## YPd7Cu5 (Imm2)
r²SCAN results
average net Bader charge per Y atom: 1.86 e
average net Bader charge per Pd atom: -0.34 e
average net Bader charge per Cu atom: 0.10 e

## K2Te3 (Pnma)
r²SCAN+rVV10 results
conduction-band density-of-states effective mass: 1.1 m₀
300 K effective density of conduction-band states N_C: 2.9e+19 cm⁻³
energy difference between the first and second conduction bands: 0.00 eV
effective mass (holes): 1.4 m₀
m*_DOS,h: 2.5 m₀
VB effective density of states at 300 K: 9.7e+19 cm⁻³

## triclinic Ti4Ta2NbMo2 (P-1, #2)
r²SCAN results
real part of the dielectric constant at a wavelength of 633 nm: -4.6
imaginary permittivity ε″ at 633 nm: 19

## hexagonal Sc6MnIn2 (P-62m, #189)
r²SCAN results
K_0: 66 GPa

## monoclinic Ta6Nb2Au (C2/m, #12)
r²SCAN results
g(E_F): 0.79 per eV per atom

## triclinic Tl2PuTe2O8 (P-1, #2)
r²SCAN+rVV10 results
2p orbital population per O atom (occupied states): 4.7
VBM-referenced center of mass of the occupied O 2p partial DOS: -2.86 eV

## cubic LiIrPbH6 (F-43m, #216)
r²SCAN results
conduction-band density-of-states effective mass: 1.0 m₀
300 K effective density of conduction-band states N_C: 2.6e+19 cm⁻³
energy difference between the first and second conduction bands: 3.24 eV
effective mass (holes): 1.7 m₀
m*_DOS,h: 6.4 m₀
VB effective density of states at 300 K: 4e+20 cm⁻³

## trigonal RbPbNpCl6 (P-31c, #163)
r²SCAN+U results
energy above the hull (EAH): 50 meV atom⁻¹
crystal density: 3.74 g/cm^3

## Au3Zn [R1]
r²SCAN results
volume per atom: 16.6 Å³ per atom
experiment: volume 16.28 Å³/atom (diffraction)

## cubic CaTiO3
r²SCAN shifted to the HSE06 gap results
direct absorption edge (α = 10 μm⁻¹): 4.23 eV
α_dir(589 nm): 0.00 per μm
ideal solar cell efficiency η (thickness L = 0.5 μm, direct absorption): 0.1 %

## hexagonal DyAuSn (P63mc, #186)
r²SCAN results
ε″ (interband, 0.5 eV): 0.69
ε″ (interband, 0.75 eV): 6.7
ε″ (interband, 1 eV): 19
ε″ (interband, 1.25 eV): 15
ε″ (interband, 1.5 eV): 14
ε″ (interband, 2 eV): 31

## Ca8Ir2Pt (Cm)
r²SCAN results
Drude plasma energy ħΩ_p: 2.28 eV
r.m.s. Fermi speed: 3.03 ×10⁵ m/s
ρ·λ: 30.4 ×10⁻¹⁶ Ω m²
smallest principal plasma frequency: 2.07 eV
largest principal plasma frequency: 2.65 eV
electrical resistivity times electron mean free path (ρ·λ) for transport along the best axis: 23.8 ×10⁻¹⁶ Ω m²

## hexagonal Ni2TaAl (P63/mmc, #194)
r²SCAN results
net μ_spin (SOC): 0.20 μB per formula unit

## monoclinic Y2Ag3BiS6 (C2/m, #12)
r²SCAN + spin-orbit coupling results
valence-band spin splitting: 0.00 meV
valence-band spin-splitting strength α_v: 0.00 eV Å
magnitude of the conduction-band spin splitting: 0.00 meV
conduction band spin splitting parameter α_c: 0.00 eV Å

## rhombohedral Ba3Mg2In7 (R-3m, #166)
r²SCAN results
average Bader volume of Ba: 30.0 Å^3
average Bader volume of Mg: 9.7 Å^3
average Bader volume of In: 34.9 Å^3

## tetragonal Sc2Mg2Cu2AuZn (P-4m2, #115)
r²SCAN results
G: 41.8 GPa
Young modulus: 108 GPa
Poisson coefficient: 0.29
crystal density: 6.46 g/cm^3
bulk modulus B: 87.9 GPa
universal anisotropy index (5G_V/G_R + K_V/K_R − 6): 1.2